Computed values

Compound, Space group, System, Functional, Computed minimum vertical band gap [eV], measured
rhombohedral Cs1 Lu1 S2(11-20), R-3m, 5.9 Å thick layer, HSE06@PBE, 2.887, -
wurtzite AlN(10-10), -, 5.4 Å thick layer, HSE06+D3(BJ), 3.841, "bulk AlN (P63mc): band gap = 6.02 eV (298 K, direct)"
tetragonal Al2 Bi1 La1 O6, I-42m, -, DFT-PBEsol, 2.462, -
monoclinic S2 Se1 Zr1, Pm, "2D sheet, 1-layer", r2SCAN+D3(BJ), 1.248, -
Ge-I(001), -, H-capped slab of thickness 4.3 Å, DFT-HSE06, 2.935, -
orthorhombic Ge1 Sc2 Se1 Te3(100), Imm2, 8.7 Å thick layer, DFT-HSE06, 1.097, -
cubic ZnSe, -, -, DFT-PBE, 1.406, band gap = 2.6 eV (cubic)
rhombohedral Bi1 Sb1 Se2 Te1, R3m, "2D sheet, 1-layer", DFT (LDA), 1.111, "bulk Bi1 Sb1 Se2 Te1 (tetradymite solid solution, R-3m): band gap = 0.3 eV (77 K, scanning tunneling spectroscopy)"
monoclinic Bi1 Sb1 Te3, Cm, "2D sheet, 2 ML", PBE+D3(BJ), 0.500, -
Mg2SnS3, Immm, "(010) surface, 8.2 Å film", DFT-HSE06, 1.807, -
hexagonal H1 Sc1 Te3 Zn2(11-20), P-6m2, 5.8 Å thick layer, DFT-PBEsol, 0.768, -
trigonal ordered Hf0.75Ti0.25S2, P-3m1, "2D sheet, 1-layer", DFT (LDA), 0.561, -
InN, F-43m, "(110) surface, 14.1 Å film", DFT-PBE, 0.303, "bulk InN (zincblende, F-43m): band gap = 0.61 eV (direct)"
W2MoSi6, C222, -, SCAN, 0.785, -
tetragonal ordered Hf0.5Ti0.5O2(100), I-4m2, 3.9 Å thick layer, HSE03, 5.261, -
MgZnSSe, P3m1, -, PBE0@PBE, 3.378, -